{"compound": "tetragonal niobium cobalt nickel silicide Nb2Co3NiSi4", "space_group": "P-4m2", "method": "PBEsol", "volumetric mass density [g/cm3]": 7.074, "average nearest-neighbor distance [Å]": 2.322, "unit-cell edge length a [Å]": 3.576, "c lattice constant [Å]": 9.798, "⟨d⟩ from the Nb site to its 16 NNs [Å]": 2.905}
{"compound": "orthorhombic intermetallic Cu2InSn", "space_group": "Pmc2_1", "method": "r2SCAN", "heat of formation [eV atom⁻¹]": 0.05}
{"compound": "Na2BiSbO4", "space_group": "C2", "method": "LDA", "heat of formation [eV atom⁻¹]": -1.51}
{"compound": "tetragonal barium nickel germanide BaNiGe3", "space_group": "I4mm", "method": "PBEsol", "D(E) averaged from about 0.2 eV below to about 0.2 eV above EF [states/eV per atom]": 0.356}
{"compound": "Mn6NiAl", "space_group": "Pm-3", "method": "r2SCAN", "magnetic moment per atom [μB per atom]": 2.82}
{"compound": "monoclinic C8H18N2Te4", "space_group": "C2/m", "system": "at 0.5 GPa", "method": "TASK", "calculated lowest direct bandgap [eV]": 1.279}
{"compound": "Ba2BiTaO6", "space_group": "C2/m", "method": "GLLB-SC", "calculated lowest direct bandgap [eV]": 4.361, "experiment": "Ba2BiTaO6 (R-3): band gap 3.2 eV (film, 40 nm, optical absorption)"}
{"compound": "Nb3B4", "space_group": "Immm", "system": "+2% biaxial strain in the (100) plane", "method": "LDA", "cell volume per atom [A^3/atom]": 10.4, "experiment": "unstrained Nb3B4 (Immm): volume 10.97 Å³/atom (diffraction)"}
{"compound": "hexagonal FeGe", "space_group": "P6/mmm", "method": "MS2", "D(E) averaged from about 0.2 eV below to about 0.2 eV above EF [states/eV per atom]": 0.524, "degree of spin polarisation around EF [%]": -34.12, "largest atomic spin magnetic moment [μ_B]": 1.410, "experiment": "ordered moment 1.7 μB (for Fe, roughly)"}
{"compound": "monoclinic cobalt aluminum germanide CoAl2Ge2", "space_group": "C2/m", "method": "PBEsol", "cell volume per atom [A^3/atom]": 15.5}
{"compound": "rhombohedral vanadium tungsten hafnium carbide VWHf2C4", "space_group": "R-3m", "method": "PBEsol", "cell volume per atom [A^3/atom]": 10.8}
{"compound": "triclinic Al2 As1 S6 Sb1 Se2", "space_group": "P1", "method": "TASK", "calculated bandgap [eV]": 2.33}
{"compound": "monoclinic F4 Ge1", "space_group": "C2/c", "method": "r2SCAN+D3(BJ)", "cell volume per atom [A^3/atom]": 13.5, "experiment": "F4 Ge1 (I-43m): volume 16.50 Å³/atom (diffraction)"}
{"compound": "monoclinic intermetallic FePt2Pd6", "space_group": "C2/m", "method": "HSE06", "D(E) averaged from about 0.2 eV below to about 0.2 eV above EF [states/eV per atom]": 0.484, "degree of spin polarisation around EF [%]": -50.23, "largest atomic spin magnetic moment [μ_B]": 3.826}
{"compound": "cubic rhodium nickel platinum germanide Rh4Ni3PtGe4", "space_group": "P-43m", "method": "PBEsol", "D(E) averaged from about 0.4 eV below to about 0.4 eV above EF [states/eV per atom]": 0.461}
{"compound": "orthorhombic magnesium lanthanum yttrium oxide Mg2La3YO8", "space_group": "Amm2", "method": "LAK", "calculated lowest direct bandgap [eV]": 3.267}